First-principles data

SnSi₂O₆ (space group C222), +3% uniaxial strain along [010]; PET-OMat-S (machine-learned potential); volume per atom 17 A^3/atom
TaNbCN (space group P3m1); DFT (PBEsol); volume per atom 13 A^3/atom
Fe2CoPd3Ni2 (space group Pmmm), +1.5% biaxial strain in the (100) plane; MACE-MPA-0 (machine-learned potential); volume per atom 13 A^3/atom
magnesium zinc oxide (MgZnO₂) (space group P3m1), +1.2% biaxial strain in the (0001) plane; PET-OMAD-S (machine-learned potential); volume per atom 12 A^3/atom
Al₅P₂As₃ (space group R3m); GFN1-xTB (tight binding); volume per atom 21 A^3/atom
silver sulfide (Ag₂S) (space group Cmcm), +1.2% biaxial strain in the (100) plane; MACE-MPA-0 (machine-learned potential) (remark: doubtful: it relaxed to a cell whose proportions differ from the given one's by over 8%); volume per atom 23 A^3/atom [measured: unstrained Ag2S (P21/c): volume 18.95 Å³/atom (diffraction)]
Pt (space group Im3̄m); GFN1-xTB (tight binding); volume per atom 17 A^3/atom [measured: Pt (Fm-3m): volume 15.08 Å³/atom (diffraction)]
Re3B (space group Cmcm), -1% uniaxial strain along [100]; DFT (PBEsol); volume per atom 12 A^3/atom [measured: unstrained Re3B (Cmcm): volume 12.21 Å³/atom (diffraction)]
hcp Co (space group P63/mmc), started as P-3m1; MEAM (force field); volume per atom 11 A^3/atom [measured: volume 11.07 Å³/atom (diffraction)]
In₄PBi₃ (space group Amm2), +0.5% uniaxial strain along [010]; MACE-MPA-0 (machine-learned potential); volume per atom 29 A^3/atom
NbOCl3 (space group P42/mnm), at 3 GPa; rev-vdW-DF2; volume per atom 20 A^3/atom [measured: NbOCl3 (P42/mnm) at ambient pressure: volume 23.40 Å³/atom (diffraction)]
Ga₄TeSe₂S (space group R3m), +1.5% biaxial strain in the (0001) plane; PET-OMAD-S+D3(BJ) (machine-learned potential); volume per atom 24 A^3/atom
zirconium titanium nitride (ZrTi₇N₈) (space group P2/m), +3.6% uniaxial strain along [001]; DFT (PBEsol); volume per atom 10 A^3/atom
alpha-cristobalite SiO₂; rVV10; volume per atom 14 A^3/atom [measured: volume 14.11 Å³/atom (10 K, diffraction)]
MgZn6O7 (space group C2/m); DFT-LDA; volume per atom 9 A^3/atom
TaW₃ intermetallic (space group Pm3̄n), +1% biaxial strain in the (110) plane; DFT (PBEsol); volume per atom 17 A^3/atom